| compound | symmetry | system | measured | method | volume [Å³ per atom] |
|---|---|---|---|---|---|
| RuMo₄B₄ | C2/m | - | - | r2SCAN | 10.7 |
| VNaF₅ | C2/c | - | - | r2SCAN+U | 14.0 |
| barium carbonate (BaCO₃) | Pmmn | - | BaCO3 (Pnma): volume 15.19 Å³/atom (diffraction) | r2SCAN | 13.3 |
| MgCa₂S₃ | P-3m1 | - | - | r2SCAN | 21.1 |
| Au₃Ni₂LaSb₄ | Pc | - | - | r2SCAN+rVV10 | 21.1 |
| Al2RuO5 | Pnna | - | - | r2SCAN | 9.4 |
| LiBiSe2 | R-3m | - | - | r2SCAN+rVV10 | 23.9 |
| MgPdTe | F-43m | - | - | r2SCAN+rVV10 | 21.2 |
| Mn₂RaN₂ | I-4m2 | - | - | r2SCAN | 16.2 |
| SrIn2SnN4 | R3m | - | - | r2SCAN | 15.0 |
| RaBa2HfO5 | Immm | - | - | r2SCAN | 18.2 |
| Ba₅C₂F₂ | Cm | - | - | r2SCAN | 34.5 |
| BN | Amm2 | - | BN (F-43m): volume 5.91 Å³/atom (diffraction) | r2SCAN | 13.3 |
| Mg2TaO4 | Cm | no spin | - | r2SCAN | 11.3 |
| cyanogen chloride (CNCl) | Pmmn | - | volume 21.63 Å³/atom (diffraction) | HSE06+D3 | 20.5 |
| MnScSi | Pnma | - | - | r2SCAN | 16.5 |
| molybdenum monosulfide (MoS) | Cm | - | - | r2SCAN+rVV10 | 17.1 |
| Mn₄LuC₄ | I4/m | - | - | r2SCAN | 10.5 |
| Ni₈VSi₂ | Immm | - | - | r2SCAN | 11.0 |
| NbRhF₈ | P-1 | - | - | r2SCAN+rVV10 | 15.2 |
| Rb5ZnGeBr3 | P-4m2 | - | - | r2SCAN | 41.6 |
| LiSi₂N₃ | Cmc2₁ | - | - | r2SCAN | 9.7 |
| PdRu2O5 | Pmn21 | - | - | r2SCAN | 10.9 |
| SnCoSi₂ | P4/mbm | - | - | r2SCAN | 15.5 |